Simulation summary

CoSe (P-3m1) by MGGAC → electronic DOS in a window of about ±0.4 eV centered on the Fermi energy 0.951 states/eV per atom
Ba2Ag2CoO2Se2 (100) surface (I4/mmm, No. 139), 6.0 Å slab by HSE06 (remark: doubtful) → calculated band gap E_g 0.30 eV; vs measured: bulk Ba2Ag2CoO2Se2 (I4/mmm): band gap = 1.49 eV (optical)
Ge7Si5 (Pm, No. 6), neutral Vac_Si (site 2 of 5), Si-rich environment, 24 atoms per supercell by LDA (remark: doubtful: it includes the strain energy of another functional's geometry) → formation energy E_f 2.98 eV
V8Ga2PbSi (I4/mmm, No. 139) by PET-OMAD-S (machine-learned potential) → Debye characteristic temperature from elastic data 390.9 K
TaAsO5 (P4/n, No. 85) by GGA-PBEsol (remark: without LO-TO splitting) → highest-frequency Γ mode without LO–TO splitting 963 cm⁻¹
Li2MnSnSe4 (I-4, No. 82), neutral Se_i, simulation box of 32 atoms by LDA (remark: doubtful) → calculated largest eigenvalue gap in the neighborhood of the Fermi level 0.366 eV; vs measured: undoped Li2MnSnSe4 (orthorhombic): band gap = 2.03 eV
Ti2NbPd8 (C2/m) by GGA-PBEsol → enthalpy of formation -0.56 eV per atom
corundum-type V2O3 (R-3c), (10-11) surface, 4.0 Å film by BEEF-vdW (remark: doubtful: it includes the strain energy of another functional's geometry) → surface energy per unit area 1.19 J/m^2
ZrTiAs2 (P63mc) by GGA-PBEsol → bulk modulus 129 GPa
Ba4IrCuZn2 (P-6m2, No. 187) by GGA-PBEsol → electronic DOS in a window of about ±0.4 eV centered on the Fermi energy 0.770 states/eV per atom
SrAg2GaSn (I4mm), In substituting for Ag, 1 in 10 by BEEF-vdW → electronic DOS in a window of about ±0.4 eV centered on the Fermi energy 0.408 states/eV per atom
antiperovskite Ca3SnO (Pm-3m) by PBE0 → calculated largest eigenvalue gap in the neighborhood of the Fermi level 1.067 eV, calculated energy separation between the highest filled and lowest empty states 1.067 eV
K2CoSnO4 (I-4, No. 82) by GGA-PBEsol → electron spin polarization in an energy window around E_F -90.38 %, largest on-site spin moment 2.454 μ_B
PbCl2F (I4/mmm) by MGGAC → directionally averaged hole effective mass (harmonic mean) 0.586 m₀
HfTaW2C4 (P-1) by BEEF-vdW → electronic DOS in a window of about ±0.4 eV centered on the Fermi energy 0.248 states/eV per atom
HfMoSn2Se8 (C2/m, No. 12), free-standing 2D crystal, thickness of 2 layers by r2SCAN+rVV10 (remark: not the ground state) → work function Φ 6.02 eV
Hf2Ir2CoNiGa2 (P-4m2) by TM → electronic DOS in a window of about ±0.4 eV centered on the Fermi energy 0.453 states/eV per atom, electron spin polarization in an energy window around E_F 26.35 %, largest on-site spin moment 1.214 μ_B
In8Te3Se4S (P3m1, No. 156), neutral Vac_Se (site 4 of 4), vs. pure elements, 48 atoms/cell by HSE06+D3(BJ) (remark: doubtful: it includes the strain energy of another functional's geometry) → formation energy E_f 3.13 eV
Ni2GaGe2 (100) surface (Pmmn, No. 59), 4.0 Å slab by HSE06 (remark: doubtful) → work function Φ 4.61 eV
MgIn2 (001) surface (C2/c, No. 15), 20.6 Å slab by r2SCAN+D3(BJ) (remark: doubtful: it includes the strain energy of another functional's geometry) → surface energy per unit area 0.75 J/m^2
MgZn4 (C2/m, No. 12) by r²SCAN → unit-cell edge length a 8.736 Å, lattice parameter b 4.047 Å, lattice constant c 6.177 Å
wolframite InNbO4, Ir_Nb, 1/4 substitution by mTASK → calculated energy separation between the highest filled and lowest empty states 0.296 eV
Cd2GeSe4 (I-42m, No. 121) by PET-MAD-S 1.6 (machine-learned potential) → bulk modulus 29 GPa
TiSnPt2Se8 (P-1, No. 2), Nb_Pt, 1/4 substitution by r2SCAN+rVV10 → substitutional energy -0.78 eV